Calculated properties

[PBE] CoAg in R-3m, at 9 GPa: atomic volume = 14 Å³/atom
[PBEsol] Pd2Ru2GeSi in No. 187: atomic volume = 14 Å³/atom
[GFN1-xTB (tight binding)] rock-salt TiN: atomic volume = 9 Å³/atom; vs expt.: volume 9.51 Å³/atom (diffraction)
[PBE] ZrPtGe in No. 216: atomic volume = 20 Å³/atom; vs expt.: ZrPtGe (Pnma): volume 16.91 Å³/atom (295 K, diffraction)
[PET-MAD-S 1.6 (machine-learned potential)] IrSeTe in Pmn21: atomic volume = 22 Å³/atom
[PBE] PdTe2 in No. 205: atomic volume = 25 Å³/atom; vs expt.: PdTe2 (P-3m1): volume 23.90 Å³/atom (113 K, diffraction)
[PBE+D3(BJ)] HP3-SiS2: atomic volume = 21 Å³/atom; vs expt.: volume 21.34 Å³/atom (diffraction)
[r2SCAN] HgMg3S3Se in No. 156: atomic volume = 24 Å³/atom
[LDA] CrVSe4 in No. 65, at a pressure of 5 GPa: atomic volume = 18 Å³/atom
[PBE] Hf3TiO8 in Pmm2: atomic volume = 11 Å³/atom
[LDA] TiSnSe4 in No. 156: atomic volume = 23 Å³/atom
[LDA] TaNbVN3 in No. 156, -1% [1-100] uniaxial strain: atomic volume = 10 Å³/atom